Net moment: theory against experiment

YbBi2O4I (P4/mmm)
- calculated, r²SCAN: 0 μB/atom
- lab: 0.225 μB (saturation moment per atom, tetragonal P4/mmm, powder, in a saturating field, 0.4 K, isothermal magnetization up to 70 kOe)

double perovskite Mn2FeReO6
- calculated, PBE+U: 0 μB/atom
- calculated, r²SCAN: 0.3 μB/atom
- calculated, r²SCAN+U: 0 μB/atom
- lab: 0.5 μB (saturation moment per atom, magnetisation)

GdF3 (Pnma)
- calculated, PBEsol: 1.75 μB/atom
- calculated, r²SCAN: 1.75 μB/atom
- calculated, PBEsol+SOC: 1.739 μB/atom
- calculated, HSE06: 1.75 μB/atom
- calculated, TASK: 1.75 μB/atom
- lab: 1.75 μB (saturation moment per atom, powder, 2 K, VSM magnetometry)

Na2NiInF7 (Imma)
- calculated, PBE+U: 0 μB/atom
- calculated, r²SCAN: 0 μB/atom
- lab: 0.00245 μB (saturation moment per atom, spontaneous moment, extrapolated to 0 K, magnetisation)

BaZnFe6O11 (R-3m)
- calculated, r²SCAN+U: 0.526 μB/atom
- lab: 0.484 μB (saturation moment per atom, Y-type, 0 K)

MnSc2Se4 (Fd-3m)
- calculated, PBEsol: 0.714 μB/atom
- calculated, r²SCAN+rVV10: 0 μB/atom
- calculated, r²SCAN: 0 μB/atom
- calculated, LDA: 0.714 μB/atom
- calculated, PBE: 0.714 μB/atom
- lab: 0.6786 μB (saturation moment per atom, single crystal, in a saturating field, 0.5 K, pulsed-field magnetization to 23 T)

tetragonal Mn3GeN
- calculated, PBE: 0.32 μB/atom
- lab: 0.158 μB (saturation moment per atom, T4 tetragonal, approximate, extrapolated to 0 K and infinite field)

C1b MnAuSn
- calculated, r²SCAN: 1.403 μB/atom
- calculated, PBEsol: 1.371 μB/atom
- calculated, PBE: 1.36 μB/atom
- lab: 1.267 μB (saturation moment per atom, saturation magnetisation)